Formula, Space group, Case, Theory, Result, measured
Cs2RbNbOF5, I4mm, -, DFT-LDA, V/N 19.1 Å3/atom, -
monoclinic Cu4NiSi2S7, C2, P = 3 GPa, DFT (r2SCAN), average DOS within approximately ±0.4 eV of the Fermi level 0.312 states/eV per atom; spin polarization near E_F -17.97 %; maximum local spin moment 1.175 Bohr magnetons, -
Cu2ZnTiS4, I-4, -, DFT (PBEsol), conduction-band effective mass 0.76 m_e, -
orthorhombic TaRu, Cmcm, -, DFT-LDA, average DOS within approximately ±0.2 eV of the Fermi level 0.661 states/eV per atom; average electron speed at the Fermi level 4.087 10⁵ m/s, -
K4HgP2, R-3m, -, vdW-DF-cx, V/N 34.1 Å3/atom, volume = 35.78 Å³/atom (diffraction)
tetragonal Pt4PdNi5, P4/mmm, -, PBEsol+DMFT, calculated bandgap energy 0.00 eV, -
cubic Ce3Te4, I-43d, -, DFT (PBEsol), net spin moment 0.55 μ_B/atom, -
orthorhombic molybdenum tetraboride (MoB4), Immm, -, hybrid DFT (HSE06), Debye temperature from elastic constants 1118 K, -
Hg5Zn2Se3Te4, R3m, -, PET-OMAD-S (machine-learned potential), elastic tensor component C44 12.72 GPa; Hill-averaged Poisson ratio 0.358; polycrystalline P-wave velocity 2.975 km s⁻¹; polycrystalline transverse sound velocity 1.400 km s⁻¹; Debye temperature from elastic constants 150.7 K, -
orthorhombic Lu2GaSi2, Immm, -, hybrid DFT (HSE06), average DOS within approximately ±0.2 eV of the Fermi level 0.356 states/eV per atom, -
Al6BP7, R3m, -, DFT (r2SCAN), calculated bandgap energy 1.34 eV, -
In3GaAl3P7, R3m, -1% biaxial strain in the (0001) plane, MACE-MPA-0 (machine-learned potential), V/N 22.9 Å3/atom, -